DFT results

When YScO3 (Pnma) (-3% uniaxial strain along [001], other dimensions held) is calculated with evGW0@r2SCAN, the computed band gap is 7.25 eV. In experiments on YScO3 (amorphous), the band gap is 6.0 eV (film). When V6CuTeSe (P-6, No. 174) is calculated with hybrid DFT (HSE06), the energy of formation is -0.04 eV per atom. When C18H10S4 (P-1, No. 2) (at p = 4 GPa) is calculated with DD-RSH-CAM, the computed band gap is 1.31 eV. We ran GW (G0W0 from r2SCAN) on In3GaPAs3 (Cm) and found that its computed band gap is 0.63 eV. When Ag3TlZrS4 (P-43m) (+0.5% biaxial strain in the (001) plane) is calculated with hybrid DFT (HSE06), the density is 4.906 g/cm³, the mean distance to the nearest neighbour is 2.560 Å, the shortest distance from Ag to its first shell of neighbours is 2.641 Å, the longest distance from Ag to its first shell of neighbours is 2.649 Å and the strain normal to the (001) plane is -0.375 %. We ran M06-SX on SnSb2O6 (C2/c, No. 15) (under biaxial strain of -2.4% in the (001) plane, other dimensions fixed) and found that its computed smallest direct gap is 0.801 eV. We ran DFT (r2SCAN) on Sr2MnWO6 (P21/c, No. 14) (under biaxial strain of +2.4% in the (100) plane, other dimensions fixed) (remark: not the ground state) and found that its largest spin moment on one atom is 4.380 μB, its energy relative to the unstrained cell is 13.96 meV/atom and its mean in-plane stress, positive in tension is 6.858 GPa. In experiments on unstrained Sr2MnWO6 (P21/c), the ordered moment is 4.54 μB (for Mn, 2.4 K, neutron powder diffraction). When Ca2Co3Ag (R-3m, No. 166) is calculated with DFT (PBEsol) (remark: doubtful), the magnetocrystalline anisotropy (positive for an easy axis) is 0.064 meV/atom.